First-principles data

When orthorhombic PbBr2 is calculated with r2SCAN+rVV10, the formation energy is -1.05 eV/atom. When it is measured, the formation enthalpy is -278.7 kJ/mol (standard enthalpy quoted from a thermochemical table).